{"compound": "Ca4ZnHg3As4", "space_group": "P1, No. 1", "method": "PBEsol", "remark": "doubtful", "mean electronic relative permittivity": 15.27, "long-wavelength refractive index (mean over directions)": 3.907}
{"compound": "RbBaSrO6Cl", "space_group": "R3m, No. 160", "method": "PBEsol", "remark": "doubtful", "mean electronic relative permittivity": 3.610, "long-wavelength refractive index (mean over directions)": 1.900}
{"compound": "PbCd5Te5S", "space_group": "R3, No. 146", "method": "r²SCAN", "remark": "doubtful", "mean electronic relative permittivity": 7.772, "long-wavelength refractive index (mean over directions)": 2.788}
{"compound": "MgGa2GeN4", "space_group": "Pmm2, No. 25", "method": "LDA", "remark": "doubtful", "mean electronic relative permittivity": 5.630, "long-wavelength refractive index (mean over directions)": 2.373}
{"compound": "MgHgTe2", "space_group": "I-42d", "method": "PBEsol", "remark": "doubtful", "mean electronic relative permittivity": 8.952, "long-wavelength refractive index (mean over directions)": 2.992}
{"compound": "NaInTe2", "space_group": "P-4m2, No. 115", "method": "PBEsol", "remark": "doubtful", "mean electronic relative permittivity": 6.740, "long-wavelength refractive index (mean over directions)": 2.596}
{"compound": "CdHe2TiF6", "space_group": "Fm-3m", "method": "EV93", "mean electronic relative permittivity": 2.312, "long-wavelength refractive index (mean over directions)": 1.520, "birefringence (extraordinary less ordinary index)": 0.000}
{"compound": "RbAgO2", "space_group": "Cmcm, No. 63", "method": "PBEsol", "mean electronic relative permittivity": 3.894, "long-wavelength refractive index (mean over directions)": 1.973}
{"compound": "Sc2InGaN4", "space_group": "Amm2, No. 38", "method": "r²SCAN", "mean electronic relative permittivity": 6.226, "long-wavelength refractive index (mean over directions)": 2.495}
{"compound": "Ba2CaSrNb2O9", "space_group": "P-3m1", "method": "r2SCAN+D3(BJ)", "mean electronic relative permittivity": 4.188, "long-wavelength refractive index (mean over directions)": 2.046, "birefringence (extraordinary less ordinary index)": -0.085}
{"compound": "B1 BaO", "method": "EV93", "mean electronic relative permittivity": 4.013, "long-wavelength refractive index (mean over directions)": 2.003, "birefringence (extraordinary less ordinary index)": 0.000, "expt.": "electronic permittivity 4 (298 K), refractive index 1.98 (rock-salt, at 589 nm)"}
{"compound": "Rb3K3Hg3Te2Se", "space_group": "Imm2, No. 44", "system": "at 4 GPa", "method": "PBEsol", "mean electronic relative permittivity": 7.586, "long-wavelength refractive index (mean over directions)": 2.754}
{"compound": "cubic BAs", "space_group": "F-43m, No. 216", "system": "at 6 GPa", "method": "PBEsol", "mean electronic relative permittivity": 9.722, "long-wavelength refractive index (mean over directions)": 3.118, "birefringence (extraordinary less ordinary index)": 0.000, "expt.": "BAs (F-43m) at ambient pressure: refractive index 3.04 (at 908 nm, Fabry-Perot interference)"}
{"compound": "K6B2As3P", "space_group": "P1, No. 1", "method": "PBEsol", "mean electronic relative permittivity": 4.761, "long-wavelength refractive index (mean over directions)": 2.182}
{"compound": "Al5As4Sb", "space_group": "I-4m2, No. 119", "method": "PBEsol", "remark": "doubtful", "mean electronic relative permittivity": 10.13, "long-wavelength refractive index (mean over directions)": 3.183}
{"compound": "CsKLi2Sn2S4", "space_group": "Cm, No. 8", "method": "N12", "mean electronic relative permittivity": 4.714, "long-wavelength refractive index (mean over directions)": 2.171}